DFT results

Q: What does SevenNet-0 (machine-learned potential) give for Al2As3Ga (P3m1) (lattice parameters set to GaAl2P3 values)?
A: The elastic stiffness coefficient c44 is 20.96 GPa, the νH is 0.393, the aggregate compressional wave velocity VP is 5.438 km s⁻¹, the transverse sound velocity vt of the polycrystalline aggregate is 2.285 km s⁻¹ and the θD^el is 279.5 K.

Q: What does HSE06 hybrid DFT give for Al2BiLaO6 (R32)?
A: The theoretical band-gap energy is 3.9 eV.

Q: What does LAK give for C5NZr6 (P-3m1) (remark: doubtful: it includes the strain energy of another functional's geometry)?
A: The E_form is -1.1 eV/atom.

Q: What does DFT (PBEsol) give for O9Sr3Ti2Zr (P-3m1) ((11-20) in-plane biaxial strain of +1.5%, no out-of-plane cell relaxation)?
A: The E_strained − E_unstrained is 6.516 meV/atom and the average in-plane stress (tensile positive) is 5.714 GPa.

Q: What does SevenNet-0 (machine-learned potential) give for AlCu3O6Sc2 (C2/m)?
A: The modulus of rigidity (Hill average) is 50.29 GPa, the Young's modulus (Voigt–Reuss–Hill average) is 134.6 GPa, the νH is 0.338, the aggregate compressional wave velocity VP is 6.678 km s⁻¹, the transverse sound velocity vt of the polycrystalline aggregate is 3.301 km s⁻¹ and the θD^el is 480.6 K.

Q: What does HSE06@PBE give for cubic PbZrO3 (Pm-3m)?
A: The theoretical band-gap energy is 3.5 eV.

Task: estimate the PET-OMAD-S (machine-learned potential) result for ZrTiN2 (R-3m) (-2.4% uniaxial strain along [11-20]).
Answer: mean atomic volume 10 Å3/atom

In the lab, unstrained Cu3Se2 (P-421m) shows a volume of 17.56 Å³/atom (diffraction).
Task: estimate the PET-MAD-S 1.6 (machine-learned potential) result for Cu3Se2 (Cmm2) (under biaxial strain of -1.2% in the (001) plane).
Answer: mean atomic volume 17 Å3/atom

Experimentally, FePt (P4/mmm) has an ordered moment of 2.8 μB (for Fe, by neutron diffraction, on a bulk sample).
Q: What does DFT (PBE) give for L10 FePt (5 GPa)?
A: The D(E) averaged from about 0.2 eV below to about 0.2 eV above EF is 0.649 states/eV per atom, the average Fermi velocity is 5.145 10⁵ m/s, the DOS spin polarization near EF is -38.53 %, the maximum atom-resolved spin moment is 2.903 μB, the isotropically averaged Drude plasma energy is 6.586 eV and the free-carrier plasma energy in the ab plane is 6.836 eV.

Task: estimate the DFT-LDA result for LaB2 (I4/mmm).
Answer: D(E) averaged from about 0.2 eV below to about 0.2 eV above EF 0.515 states/eV per atom and average Fermi velocity 5.675 10⁵ m/s

Q: What does SevenNet-0 (machine-learned potential) give for In2AlN3 (Cmc21) (+0.75% biaxial strain in the (100) plane)?
A: The mean atomic volume is 14 Å3/atom.

In experiments on NbO2 (P42/mnm), the formation enthalpy is -797 kJ/mol (rutile type).
Q: What does DFT (PBE) give for rutile NbO2 (P42/mnm) (remark: doubtful)?
A: The E_form is -2.5 eV/atom.

Task: estimate the DFT (PBEsol) result for cubic O3W (under uniaxial strain of -3% in the [110] direction) (remark: doubtful).
Answer: directional harmonic mean hole mass ⟨1/mh*⟩⁻¹ 1.683 mₑ

Q: What does PET-OMat-S (machine-learned potential) give for Mg2SnGeO6 (R3)?
A: The K0 is 148 GPa.

Q: What does DFT (PBE) give for tetragonal TlInTe2 (I4/mcm) (+1.5% shear strain between [100] and [001])?
A: The directional harmonic mean hole mass ⟨1/mh*⟩⁻¹ is 0.438 mₑ, the E_strained − E_unstrained is 0.255 meV/atom and the τ_shear is 0.160 GPa.

Task: estimate the SevenNet-l3i5 (machine-learned potential) result for AlGa5N6 (Cm).
Answer: θD^el 616.2 K

Task: estimate the PET-OMat-S (machine-learned potential) result for CMoN2Ta2 (Amm2).
Answer: mean atomic volume 11 Å3/atom

Task: estimate the r2SCAN meta-GGA result for Ge2N8Si3Sn (C2) (under biaxial strain of -0.8% in the (001) plane).
Answer: longest Sn–X distance (X = first-shell neighbor) 1.984 Å and lattice strain Δd/d0 of the (001) planes 0.510 %

Task: estimate the PET-MAD-S 1.6 (machine-learned potential) result for LaScF6 (P2/m).
Answer: E_form -4.2 eV/atom

Task: estimate the DFT (PBE) result for Sc3AlN4 (P3m1) (on the lattice of In3AlN4).
Answer: modulus of rigidity (Hill average) 57.03 GPa, Young's modulus (Voigt–Reuss–Hill average) 145.3 GPa, elastic stiffness coefficient c11 195.9 GPa, elastic stiffness coefficient c12 73.81 GPa and elastic stiffness coefficient c13 66.12 GPa

Task: estimate the SevenNet-0 (machine-learned potential) result for Ge3Si (R3m) (remark: without LO-TO splitting).
Answer: highest-frequency Γ mode without LO–TO splitting 317 1/cm

Q: What does PBEsol0 give for ClCuLaN (R3m)?
A: The theoretical band-gap energy is 4.0 eV.

Task: estimate the MACE-MPA-0 (machine-learned potential) result for Ge2NbSi2Ti3 (Pmmm).
Answer: mean atomic volume 16 Å3/atom

Task: estimate the HSE06@PBE result for Ga2SSe (R3m) (1.5 GPa).
Answer: theoretical smallest direct gap 1.875 eV